Calculated properties

formula	space group	system	theory	remark	result	experimental value
tetragonal Co2S2Tl	I4/mmm	-	DFT-LDA	-	DOS near E_F (about ±0.2 eV) 0.799 states/eV per atom; spin polarization near the Fermi level 9.90 %; largest atomic spin magnetic moment 0.617 Bohr magnetons	ordered moment = 0.82 μB (for Co, saturated moment per Co)
trigonal Ge2SbScTe5	P3m1	ε_biax = +0.75% in the (0001) plane	rev-vdW-DF2	-	volume per atom 29.4 Å3/atom	-
Nb5Si3	I4/mcm	+1% biaxial strain in the (001) plane	CHGNet 0.3.0 (machine-learned potential)	-	volume per atom 16.4 Å3/atom	unstrained Nb5Si3 (I4/mcm): volume = 15.91 Å³/atom (diffraction)
monoclinic Ge4SSe2Te	Pm	+3.6% uniaxial strain parallel to [100]	PBE0@PBE	-	theoretical band gap 1.78 eV	-
InGa3O6	Cm	-3% uniaxial strain along [001], other dimensions held	DFT (PBE)	-	mean nearest-neighbour distance 1.918 Å; min. In–1NN distance 2.000 Å; longest In–neighbour distance in the first coordination sphere 2.042 Å	-
cubic AsF6Na	Fm-3m	-	DFT (PBEsol)	-	ρ_calc 2.592 g/cm3; mean nearest-neighbour distance 1.836 Å; lattice parameter along the a axis 8.158 Å; average of the 6 shortest interatomic distances from the As site 1.768 Å	-
S8SnV3	-	two-dimensional structure	DFT (r2SCAN)	-	net magnetization 0.25 μ_B/atom	-
orthorhombic B4CoLu2Ru5	Cmmm	ε_biax = +1% in the (010) plane	DFT (PBEsol)	-	longest Co–neighbour distance in the first coordination sphere 2.109 Å; out-of-plane strain ε_⊥ for the (010) orientation -0.905 %	-
trigonal MoSSe3Ta	P3m1	-	DFT-LDA	-	DOS near E_F (about ±0.2 eV) 0.445 states/eV per atom	-
tetragonal Al5As3P2	I-4m2	+1% uniaxial strain parallel to [100]	GFN1-xTB (tight binding)	-	volume per atom 21.6 Å3/atom	-
alpha-quartz-type CO2	-	-	PET-OMat-S (machine-learned potential)	-	ΔE (vs. P41212 phase) 98.21 meV/atom	-
MoS2	-	sheet, -1.6% uniaxial strain in its plane, at right angles to a shortest lattice vector	GFN1-xTB (tight binding)	without LO-TO splitting	top zone-centre optical mode 413 cm-1	-